compound	space group	system	functional	result	experimental value
orthorhombic TlKSbF5	Cmcm	-	HSE06	calculated band gap 5.0 eV	-
cubic Gd2O3	Ia-3	-	r2SCAN (on a learned potential's structures, which DFT didn't relax again where its forces were small, with any size correction from that potential's own relaxations)	migration barrier for O by vacancies in all three directions 0.98 eV	-
monoclinic PdLi2O3	C2/m	-	r2SCAN	volume 9 Å³/atom	-
tetragonal CuTi3	P4/mmm	-	r2SCAN	density 5.48 g/cm³; energy above competing phases 37 meV/atom; cohesive energy 4.54 eV/atom; states at Fermi level 0.72 per eV per atom	-
orthorhombic Nb3NaO8	Pmmn	-	HSE06	volume 14 Å³/atom	volume = 14.05 Å³/atom (diffraction)
RbSrBO3	P63/mmc	-	r2SCAN	energy of formation -2.7 eV/atom	-
cubic Ca4LiB3N6	Im-3m	neutral missing boron atom (VB), B-rich conditions	r2SCAN	defect formation energy 4.7 eV	-
orthorhombic SnDy2S5(100)	Pbam	-	r2SCAN	surface energy 0.3 J/m2	-
tetragonal AuAg2Sr	I4/mmm	-	PBEsol	volume 21 Å³/atom	-
Chevrel-phase Mo6LaSe8	-	-	r2SCAN	density 7.00 g/cm³; energy above competing phases -16 meV/atom; cohesive energy 4.76 eV/atom; states at Fermi level 0.51 per eV per atom	-
ScAgZn4	F-43m	-	r2SCAN	net moment 0.0 μB/atom	-
tetragonal CuSb2As	P4mm	-	r2SCAN	energy of formation 0.2 eV/atom	-